Sn4Se3SC4N4F4 (space group Pm, No. 6) by r²SCAN+rVV10 → directional harmonic mean hole mass ⟨1/m_h*⟩⁻¹ 1.039 m0, formation energy referenced to the Pnma phases of SnSCNF and SnSeCNF -0.008 meV per atom
ordered Cd0.5Hg0.5S0.5Se0.5 (space group Pmn2_1, No. 31), neutral sulfur vacancy (V(S)), 32-atom cell by BLYP → calculated largest E_g near the Fermi energy 0.934 eV, calculated electronic gap between occupied and empty levels 0.934 eV
Ba2NiO4(001) surface (space group I4/mmm, No. 139), 19.3 Å film by r2SCAN → surface energy per unit area 0.34 J/m2
NaCl-type magnesium selenide, niobium-on-magnesium substitution (Nb(Mg)), 1 in 16 by GW (G0W0@HSE06) → calculated largest E_g near the Fermi energy 1.591 eV, calculated electronic gap between occupied and empty levels 1.201 eV [lab value: undoped MgSe (zinc blende, F-43m): band gap 4.05 eV (300 K)]
LaIrAl, (010) film, about 8 Å thick (on the ordered crystal's own axes), with Sb for the outermost Al by r2SCAN → N(E) within ~0.2 eV of E_F 0.528 states/eV per atom
rhombohedral lanthanum gallate, neutral gallium vacancy (V(Ga)), 30-atom cell by r²SCAN0 → calculated largest E_g near the Fermi energy 4.239 eV, calculated electronic gap between occupied and empty levels 0.000 eV, total spin moment m_s of the cell 3 μ_B, maximum local spin moment 0.446 μ_B [lab value: undoped LaGaO3 (Pnma): band gap 4.4 eV]
Ti2Mo3Si3 (space group C2/c, No. 15), hafnium-on-titanium substitution (Hf(Ti)), 1 in 8 by PBEsol → substitutional energy 0.32 eV
BeHgGeSe4 (space group I-4) by HISS → calculated largest E_g near the Fermi energy 2.082 eV, calculated electronic gap between occupied and empty levels 2.082 eV
ZrTiTe3(010) surface (space group P2_1/m, No. 11), 9.5 Å film by PET-MAD-S 1.6 (machine-learned potential) → surface energy per unit area 0.62 J/m2
CmPd3 (space group Pm-3m), (111) surface, 4.7 Å film by r²SCAN+SOC (remark: not the ground state) → N(E) within ~0.2 eV of E_F 0.398 states/eV per atom, maximum local spin moment 6.599 μ_B, maximum magnitude of the site-projected orbital moment 0.184 μ_B
hexagonal Ti3Sn, gallium-on-tin substitution (Ga(Sn)), 1 in 6 by PBEsol → N(E) within ~0.4 eV of E_F 1.161 states/eV per atom
ordered In0.5Ga0.5S0.5Se0.5 (space group C2/m, No. 12), lead-on-gallium substitution (Pb(Ga)), 1 in 6 by r²SCAN+rVV10 → total spin moment m_s of the cell 1 μ_B, maximum local spin moment 0.189 μ_B
akimotoite (magnesium metasilicate) (space group R-3, No. 148), hydrogen-on-oxygen substitution (H(O)), 1 in 42 by vdW-DF (remark: doubtful: it includes the strain energy of another functional's geometry) → substitutional energy 7.09 eV
InGa6P2As5 (space group Imm2, No. 44), neutral interstitial copper (Cu(i)), 28-atom cell by r2SCAN → greatest distance moved by any host atom 0.112 Å
InAl5Sb6 (space group Pm, No. 6), neutral aluminum vacancy (V(Al)) (site 5 of 5), 24-atom cell, from the pure elements by SCAN (remark: doubtful: it includes the strain energy of another functional's geometry) → formation energy E_f 2.82 eV
ordered AgZnAl0.25Ga0.75Te3 (space group P1, No. 1) by r²SCAN+D4+SOC → m_e* 0.09 m0